Computed values

| formula | space group | case | functional | remark | result | observed |
|---|---|---|---|---|---|---|
| Hf<sub>2</sub>CoNi<sub>3</sub>Si<sub>4</sub> | Cm, monoclinic | - | PET-OMat-S (machine-learned potential) | - | volume 13.5 Å3/atom | - |
| ordered Mg<sub>0.5</sub>Cd<sub>0.5</sub>Cl<sub>2</sub> | - | 2D slab | vdW-DF2 | - | IP 8.25 eV | - |
| L10 NiZn | P4/mmm, tetragonal | neutral v<sub>Zn</sub>, (001) biaxial strain ε = +3%, 32-atom cell, Zn-rich limit | DFT-PBE | - | formation energy 1.92 eV | - |
| InBP<sub>2</sub> | - | slab model of the (11-20) surface, thickness ≈ 7 Å, indices referred to the ordered cell, Sb substituted for the outermost P | HSE06+D3(BJ) | - | electron affinity χ 4.05 eV | - |
| monoclinic caustic soda | - | (010)-oriented surface, d<sub>slab</sub> = 8.4 Å | PBE+D3 | - | electron affinity χ 1.11 eV | - |
| Ta3Al5 | Pmmm | under +1.2% of biaxial strain in the (010) plane | DFT (LDA) | - | density of states N(E) averaged over approximately E<sub>F</sub> ± 0.4 eV 0.494 states/eV per atom | - |
| CdCaAsCl | P-6m2, hexagonal | - | DFT-PBE | - | length of lattice vector a 4.720 Å; c-axis length 6.100 Å; crystal density 3.708 g/cm3; ⟨d<sub>NN</sub>⟩ 2.725 Å; shortest interatomic distance d<sub>min</sub> 2.725 Å | - |
| ordered Ta<sub>0.125</sub>Nb<sub>0.875</sub>N | Fmm2, orthorhombic | - | DFT-r2SCAN | - | length of lattice vector a 5.903 Å; lattice parameter b 11.51 Å; c-axis length 10.22 Å | - |
| BaSrZrSnO<sub>6</sub> | F-43m, cubic | - | rigid-ion Morse (force field) | - | volume 14.2 Å3/atom | - |
| Zr<sub>2</sub>N<sub>2</sub>ClBr | R3m, rhombohedral | 2D slab, 2-layer-thick film | DFT (LDA) | - | energy of cleavage 0.21 J/m2 | - |
| ordered Zr<sub>0.5</sub>Ti<sub>0.5</sub>O<sub>2</sub> | Pmn2<sub>1</sub>, orthorhombic | (100)-oriented surface, d<sub>slab</sub> = 5.8 Å | HSE06+D3(BJ) | - | calculated smallest valence-to-conduction band gap at the same k-point 5.803 eV | bulk Zr0.5Ti0.5O2 (alloy, Pbcn): band gap = 3.65 eV (diffuse reflectance at room temperature) |
| ordered Sn<sub>0.1</sub>Ge<sub>0.9</sub> | Cm, monoclinic | neutral v<sub>Ge</sub> (site 3 of 9), 30-atom cell, Sn-rich growth conditions | DFT (LDA) | doubtful: it includes the strain energy of another functional's geometry | formation energy 1.63 eV | - |
| 4H-carborundum | P6<sub>3</sub>mc, hexagonal | Ga<sub>Si</sub> (site 1 of 2), substitution level 1/16 | DFT-PBE | - | substitution energy E<sub>sub</sub> 2.49 eV | - |
| HfZr<sub>7</sub>C<sub>2</sub>N<sub>6</sub> | Pm, monoclinic | - | revTPSS | - | density of states N(E) averaged over approximately E<sub>F</sub> ± 0.4 eV 0.285 states/eV per atom | - |
| Zr<sub>3</sub>Cl<sub>4</sub>F<sub>2</sub> | - | 2D slab | PET-MAD-S 1.6+D3(BJ) (machine-learned potential) | doubtful: the cell and its end members may not have kept one structure | ΔE<sub>mix</sub> vs. isostructural 2D ZrCl<sub>2</sub> and 2D ZrF<sub>2</sub> -35.75 meV/atom | - |
| MoSTe | - | 2D slab, biaxially strained in-plane by +1% | DFT-HSE06 | doubtful | IP 4.78 eV | - |
| Si<sub>7</sub>C<sub>3</sub>Ge<sub>4</sub> | R3m, rhombohedral | neutral v<sub>C</sub> (site 2 of 3), 42-atom simulation cell | DFT-r2SCAN | doubtful | density of states N(E) averaged over approximately E<sub>F</sub> ± 0.4 eV 0.239 states/eV per atom | - |
| ordered W<sub>0.25</sub>Mo<sub>0.75</sub>S<sub>2</sub> | Pmm2, orthorhombic | neutral v<sub>Mo</sub> (site 3 of 3), 24-atom simulation cell | PBE+D3(BJ) | - | average displacement of first-nearest-neighbor atoms away from the defect site -0.016 Å; max. displacement of host atoms 0.029 Å | - |
| ordered In<sub>0.5</sub>Al<sub>0.5</sub>N | I-42d, tetragonal | (110)-oriented surface, d<sub>slab</sub> = 6.6 Å | BLYP | - | electron affinity χ 3.93 eV | - |
| ordered In<sub>0.5</sub>Al<sub>0.5</sub>Sb | R3m, rhombohedral | (11-20)-oriented surface, d<sub>slab</sub> = 9.0 Å | DFT-PBEsol | - | IP 4.77 eV | - |
| ordered In<sub>0.5</sub>Ga<sub>0.5</sub>Bi | P-4m2, tetragonal | (001)-oriented surface, d<sub>slab</sub> = 19.0 Å | DFT (LDA) | - | surface energy σ 0.34 J/m2 | - |
| In2GaAlO6 | R-3 | - | DFT-PBE | - | hole effective mass m<sub>h</sub>* harmonically averaged over directions 1.441 mₑ | - |
| B<sub>3</sub>Al<sub>2</sub>As<sub>5</sub> | C2, monoclinic | (100)-oriented surface, d<sub>slab</sub> = 12.4 Å | PET-MAD-S 1.6 (machine-learned potential) | - | surface energy σ 1.56 J/m2 | - |
| TiW | P21/m | (001) surface, 20.5 Å film | EAM (force field) | - | surface energy σ 1.61 J/m2 | - |
| BaAlSi | P-6m2, hexagonal | La<sub>Ba</sub>, substitution level 1/8 | optB88-vdW | doubtful: it includes the strain energy of another functional's geometry | substitution energy E<sub>sub</sub> -0.07 eV | - |
| alpha-quartz silicon(IV) oxide | - | (0001)-oriented surface, d<sub>slab</sub> = 5.4 Å | PW91 | doubtful: it includes the strain energy of another functional's geometry | surface energy σ 2.22 J/m2 | SiO2 (quartz, P3121): mean surface energy = 0.78 J/m² (powder) |
| WSiC<sub>2</sub> | R3m, rhombohedral | (11-20)-oriented surface, d<sub>slab</sub> = 6.2 Å | DFT-PBE | - | ⟨d<sub>NN</sub>⟩ 1.884 Å; film thickness (nucleus to nucleus) 4.898 Å; shortest interatomic distance d<sub>min</sub> 1.806 Å | - |
| ScTaMo<sub>4</sub> | F-43m, cubic | neutral v<sub>Mo</sub>, 24-atom simulation cell, with respect to the elemental phases | PET-MAD-S 1.6 (machine-learned potential) | - | formation energy 3.07 eV | - |
| WB<sub>4</sub> (tungsten tetraboride) | Immm, orthorhombic | (001) biaxial strain, ε<sub>∥</sub> = +1.5% | DFT-PBEsol | - | density of states N(E) averaged over approximately E<sub>F</sub> ± 0.4 eV 0.104 states/eV per atom | - |
| GeSi<sub>2</sub>N<sub>4</sub> | P2<sub>1</sub>/m, monoclinic | (010)-oriented surface, d<sub>slab</sub> = 5.9 Å | DFT-PBE | - | IP 6.13 eV | - |
| Cd<sub>4</sub>Zn<sub>2</sub>Te<sub>3</sub>S<sub>3</sub> | C2, monoclinic | - | WC | - | CBM effective mass 0.08 mₑ | - |
| InGa3PSb3 | Cm | - | DFT-PBE | doubtful: it includes the strain energy of another functional's geometry | mixing energy relative to In<sub>4</sub>PSb<sub>3</sub> and Ga<sub>4</sub>PSb<sub>3</sub> in the Cm structure 27.29 meV/atom | - |